Simulation summary

Calculations on Sc4NiIr3 in I4/mmm with DFT-r2SCAN yield a mean atomic volume of 16 Å3/atom. Calculations on Zr3TiAs4 in P3m1 with DFT-r2SCAN yield a mean atomic volume of 20 Å3/atom. With DFT-r2SCAN, we obtain for Zn5TeSe4 in I-4 a mean atomic volume of 24 Å3/atom. Calculations on brannerite-type manganese(II) metavanadate in #12 with r2SCAN+rVV10 yield a mean atomic volume of 11 Å3/atom. When it is measured, the volume is 11.39 Å³/atom (diffraction). With DFT-r2SCAN, we obtain for GeTeZr in #129 a mean atomic volume of 24 Å3/atom. Experimentally, it has a volume of 21.42 Å³/atom (diffraction). Calculations on In₂Mg₂Te₅ in #164 with DFT-r2SCAN yield a mean atomic volume of 33 Å3/atom. With HSEsol, we obtain for Cu₈GaIn₇S₈Se₈ in #5 a mean atomic volume of 22 Å3/atom. Calculations on Y3Au3Sb4 in I-43d with DFT-r2SCAN yield a mean atomic volume of 24 Å3/atom. In experiments on Y3Au3Sb4 (I-43d), the volume is 23.66 Å³/atom (diffraction). Calculations on AgHf₃₅ in #187 (spin-restricted) with DFT-r2SCAN yield a mean atomic volume of 22 Å3/atom. With DFT-PBEsol, we obtain for As₂Cu₄Sr in #166 a mean atomic volume of 16 Å3/atom. Experimentally, it has a volume of 17.08 Å³/atom (diffraction). With HSEsol, we obtain for CsHgSbSe₃ in #36 (spin-restricted) a mean atomic volume of 32 Å3/atom. With DFT-r2SCAN, we obtain for MnO₆Sr₂Te in #14 a mean atomic volume of 13 Å3/atom. With r2SCANh, we obtain for ThTi7O16 in P1 a mean atomic volume of 12 Å3/atom. Calculations on As₂BaCu₄ in #166 with DFT-r2SCAN yield a mean atomic volume of 18 Å3/atom. In the lab, it shows a volume of 18.09 Å³/atom (diffraction). With r2SCAN+rVV10, we obtain for Na3SnF7 in Cm a mean atomic volume of 13 Å3/atom. Calculations on BHf₂In in #194 (spin-restricted) with DFT-r2SCAN yield a mean atomic volume of 19 Å3/atom. Calculations on NiB12S11O54 in P1 with r2SCAN+rVV10 yield a mean atomic volume of 11 Å3/atom. Calculations on CdF₄₈Sn₈Sr₇ in #225 with r2SCAN0 yield a mean atomic volume of 20 Å3/atom. Calculations on Be₂CuGaS₄ in #82 with r2SCAN+rVV10 yield a mean atomic volume of 16 Å3/atom. Calculations on AgCaZn in #12 with DFT-r2SCAN yield a mean atomic volume of 22 Å3/atom. Calculations on Al₄Cu₁₅Ge in #123 with DFT-r2SCAN yield a mean atomic volume of 12 Å3/atom. With DFT-r2SCAN, we obtain for AlMg₃Mo₄N₈ in #194 a mean atomic volume of 10 Å3/atom. Calculations on CuV2O6 in P-1 with DFT-r2SCAN yield a mean atomic volume of 12 Å3/atom. Calculations on Ge₃Mg₂O₈ in #12 with HSEsol yield a mean atomic volume of 10 Å3/atom.